First-principles data

ScPb$_2$SbO$_6$ in Imm2, no. 44, ε$_{biax}$ = -2.4% in the (100) plane
functional: DFT-PBE
lattice constant a: 5.868 Å
lattice constant b: 7.990 Å
lattice constant c: 5.748 Å
density: 8.344 g/cm³
mean distance to the nearest neighbour: 2.092 Å
shortest distance from Sb to its first shell of neighbours: 1.967 Å

Zr3CoNi4Si4 in Pm
functional: DFT (r2SCAN)
volume: 13.9 Å³ per atom

Ru$_7$Ag$_3$ in P$\bar{6}$m2, no. 187
functional: DFT-PBEsol
density of states within about 0.2 eV of the Fermi level: 0.685 states/eV per atom

stibiocolumbite (SbNbO$_4$), ε$_{biax}$ = -0.5% in the (001) plane
functional: DFT-PBEsol
lowest optical phonon at the zone centre (negative if imaginary): 49.48 cm⁻¹
mean electronic relative permittivity: 6.436
long-wavelength refractive index (mean over directions): 2.537
experiment: unstrained SbNbO4 (stibiocolumbite, Pna21): refractive index 2.4588 (single crystal, at 589 nm, greatest principal value)

chalcopyrite beryllium silicon nitride, +1.6% uniaxial deformation along [001]
functional: mBJ
mean electron effective mass: 0.41 electron masses

AuIn3 in I4/mmm
functional: SevenNet-l3i5 (machine-learned potential)
formation energy: -0.02 eV per atom

SnSi$_4$C$_5$ in P3m1, no. 156, uniaxially strained by +2% along [0001], zero transverse strain
functional: DFT-PBEsol
energy relative to the unstrained cell: 6.655 meV/atom
uniaxial stress, positive in tension: 9.301 GPa

Ge$_2$HfZrO$_6$ in P4mm, no. 99
functional: DFT-PBE
remark: doubtful: it includes the strain energy of another functional's geometry
formation energy: -2.40 eV per atom

niobium phosphide in P$\bar{6}$m2, no. 187
functional: revPBE
formation energy: -1.01 eV per atom

Hf2ZrS6 in R-3, +1% biaxial strain in the (0001) plane
functional: GW (G0W0 from PBE)
theoretical band gap: 1.65 eV

W$_2$GeSi$_3$ in Cm, no. 8
functional: TPSS
remark: doubtful: it includes the strain energy of another functional's geometry
formation energy: -0.30 eV per atom

H2CdO2 in Cm
functional: PBE+D3(BJ)
shortest distance from Cd to another atom: 2.263 Å

In3TeSeS in No. 8, ε_biax = +2% in the (100) plane, all other strains zero
functional: PBE+D3(BJ)
hole mass (harmonic mean over directions): 0.219 m_e
energy relative to the unstrained cell: 4.052 meV/atom
mean in-plane stress, positive in tension: 0.999 GPa

A15 Ta3Si in Pm-3n
functional: DFT (r2SCAN)
density: 14.31 g/cm³
mean distance to the nearest neighbour: 2.624 Å
lattice constant a: 5.098 Å
mean distance from the Ta site to its 14 nearest neighbours: 2.962 Å
experiment: Ta3Si (PTi3 type, P42/n): density 14.11 g/cm³

Ge$_2$BiSbTe$_5$ in P1, no. 1, P1 configuration, 67% heteroatomic pairs
functional: hybrid DFT (HSE06)
remark: doubtful: it includes the strain energy of another functional's geometry
energy relative to the Cm order: 5.292 meV/atom

SnGeS$_4$ in P2/m, no. 10
functional: DFT (LDA)
remark: doubtful
hole mass (harmonic mean over directions): 0.688 m_e

Ta$_8$C$_5$ in R$\bar{3}$m, no. 166
functional: WC
remark: doubtful: it includes the strain energy of another functional's geometry
formation energy: -0.64 eV per atom

cubic lanthanum aluminate in Pm$\bar{3}$m, no. 221, +2% uniaxial deformation along [001]
functional: WC
theoretical smallest direct gap: 3.317 eV
experiment: unstrained LaAlO3 (R-3c): band gap 5.6 eV (single crystal, optical measurement)

In$_3$GaTe$_4$ in Cm, no. 8
functional: PET-OMAD-S+D3(BJ) (machine-learned potential)
formation energy: -0.21 eV per atom

Cu$_2$CoSiTe$_4$ in I$\bar{4}$2m, no. 121
functional: PET-OMat-S (machine-learned potential)
remark: not the ground state
bulk modulus: 49 GPa

NbO2 in I41/amd, -1.5% biaxial strain in the (110) plane
functional: DFT-PBEsol
density of states within about 0.2 eV of the Fermi level: 0.238 states/eV per atom
energy relative to the unstrained cell: 4.910 meV/atom
mean in-plane stress, positive in tension: -4.220 GPa

Hf$_3$Zr$_2$O$_{10}$ in R$\bar{3}$m, no. 166, at 4 GPa
functional: SevenNet-0 (machine-learned potential)
volume: 10.9 Å³ per atom

Zn5SSe3Te in Imm2
functional: DFT-PBE
remark: doubtful
mean electronic relative permittivity: 7.484
long-wavelength refractive index (mean over directions): 2.736

CaPbSn$_2$O$_6$ in Pmm2, no. 25, lattice fixed to that of CaPbZr$_2$O$_6$
functional: DFT-PBEsol
mean electron effective mass: 0.25 electron masses

Ag$_5$Cl$_3$Br$_2$ in Immm, no. 71
functional: GFN1-xTB (tight binding)
volume: 23.1 Å³ per atom

Hg$_4$S$_2$SeTe in P3m1, no. 156, ε$_{biax}$ = -1% in the (11$\bar{2}$0) plane
functional: PET-OMat-S (machine-learned potential)
volume: 30.1 Å³ per atom

half-Heusler TaFeSb
functional: DFT-PBE
Poisson's ratio (Hill average): 0.283
longitudinal speed of sound in a polycrystal: 5.085 km/s
transverse speed of sound in a polycrystal: 2.799 km/s
elastic Debye temperature: 357.2 K

Mg$_3$ZnO$_4$ in Pm$\bar{3}$m, no. 221
functional: PBE+D3(BJ)
formation energy: -2.46 eV per atom

La$_2$TaNbO$_8$ in P2, no. 3, lattice fixed to that of Lu$_2$TaNbO$_8$
functional: DFT (r2SCAN)
mean electron effective mass: 1.97 electron masses

nickel monoaluminide in Pnma, no. 62, lattice fixed to that of NiSi
functional: DFT (LDA)
density of states within about 0.2 eV of the Fermi level: 0.459 states/eV per atom

InGaS$_2$ in R3m, no. 160
functional: PBE+D3(BJ)
bulk modulus: 32 GPa

Zr$_2$HF in P$\bar{4}$m2, no. 115, at 6 GPa
functional: PET-OMat-S (machine-learned potential)
volume: 13.7 Å³ per atom